Calculated properties

CeHf2O6 (Pca21)
functional: DFT (r2SCAN)
E_form: -3.71 eV per atom

Y10C4I11 (C2/m)
functional: r2SCAN+rVV10
E_form: -1.26 eV per atom

Li2TlFeF6 (R-3)
functional: r2SCAN+U
E_form: -2.69 eV per atom

MgSbO(BO3) (Pnma)
functional: r2SCAN+rVV10
E_form: -2.36 eV per atom

SnS (P1)
functional: DFT (r2SCAN)
E_form: -0.46 eV per atom
lab value: SnS (Pnma): formation enthalpy = -100 kJ/mol (298 K)

NaPH2Se4 (Fdd2)
functional: r2SCAN+rVV10
E_form: -0.28 eV per atom

TiMoH4 (P4/mmm)
functional: DFT (r2SCAN)
E_form: -0.26 eV per atom

Na4MgCr3O12 (Ia-3)
functional: DFT (r2SCAN)
E_form: -2.13 eV per atom

tin ditelluride (P3m1)
functional: DFT (r2SCAN)
E_form: -0.14 eV per atom

Fr2YAcS4 (R-3m)
functional: DFT (r2SCAN)
E_form: -2.08 eV per atom

Rb2AgBiBr6 (Fm-3m)
functional: r2SCAN+rVV10
E_form: -1.23 eV per atom

Ti2TcPt (Fm-3m)
functional: DFT (r2SCAN)
E_form: -0.81 eV per atom

NbTeI (R3m)
functional: r2SCAN+rVV10
E_form: -0.56 eV per atom

IrAsS (Pmn21)
functional: r2SCAN+rVV10
E_form: -0.68 eV per atom

LiSrBi (Pnma)
functional: r2SCAN+rVV10
E_form: -1.01 eV per atom

La2In (P63/mmc)
functional: DFT (r2SCAN)
E_form: -0.48 eV per atom

NaIO3 (Pnma)
functional: r2SCAN+rVV10
E_form: -1.01 eV per atom
lab value: formation enthalpy = -481.8 kJ/mol, or -0.9987 eV/atom (298.15 K, National Bureau of Standards evaluation of thermochemical measurements)

Pb3BeO4 (P63)
functional: DFT (r2SCAN)
E_form: -1.66 eV per atom

Ca3Y(BO3)3 (Cm)
functional: DFT-PBEsol
E_form: -3.00 eV per atom

Lu(NO2)Cl2 (P-1)
functional: rev-vdW-DF2
E_form: -1.62 eV per atom

Sn2SI2 (R-3m)
functional: rev-vdW-DF2
E_form: -0.50 eV per atom

CuAuCl2 (C2/c)
functional: optB86b-vdW
E_form: -0.41 eV per atom

LiTl2CoF6 (P-3m1)
functional: r2SCAN+U
E_form: -2.29 eV per atom

SrHg5 (P6/mmm)
functional: DFT (r2SCAN)
E_form: -0.23 eV per atom